Calculated properties

Al1 In1 N3 Y1 (space group Imm2) | DFT (r2SCAN) | lattice constant a: 3.189 angstrom | lattice constant b: 4.693 angstrom | lattice constant c: 9.600 angstrom | volumetric mass density: 6.304 g/cm³ | mean nearest-neighbour distance: 2.177 angstrom | minimum distance from N to its nearest neighbors: 2.108 angstrom
fcc Sc | DFT-PBEsol | single-crystal elastic constant C44: 35.32 GPa | isotropic Poisson ratio (VRH): 0.299 | longitudinal wave speed cL in a polycrystal: 5.258 km s⁻¹ | shear sound speed (polycrystalline): 2.815 km s⁻¹ | Debye temperature from elastic constants: 326.4 K; vs measured: Sc (P63/mmc): longitudinal speed of sound 5.57 km/s, transverse speed of sound 3.07 km/s (polycrystal, transducer transit time); Sc (hcp, α, P63/mmc): Poisson's ratio 0.279 (298 K); Sc (phase not stated): Debye temperature 360 K (low temperature limit)
VWSb2 (space group P-3m1) | DFT-PBE | atomic volume: 21.4 Å³/atom
Cr1 Fe1 Pd1 Pt1 (space group Pmm2), +3.38% shear deformation between [001] and [010] | CHGNet 0.3.0 (machine-learned potential) | E(ε) − E(0): 1.823 meV per atom | shear stress component: 1.329 GPa
Bi2 Se1 Te2, sheet, +0.8% in-plane biaxial strain | DFT-PBEsol (remark: doubtful: the k-points may have missed a band edge, or a crossing of bands) | IP: 5.51 eV
Cr1 Nb1 O4 (space group Cmmm) | DFT-PBE | atomic volume: 11.0 Å³/atom
F7 Fe2 Na1 Rb2 (space group I4/mmm) | PBE+U | max. atomic spin moment ms: 3.760 Bohr magnetons
Ge2 N4 Si1 (space group Cc), (010) in-plane biaxial strain of -3% | DFT-PBE | effective mass of electrons: 0.32 mₑ